K2ThCu2S4 (C2/m) by N12 -> computed band gap 1.39 eV; vs lab value: optical gap = 2.17 eV (at an unstated temperature, by optical spectroscopy)
CsKHgTe (F-43m) by hybrid DFT (HSE06) -> computed band gap 2.58 eV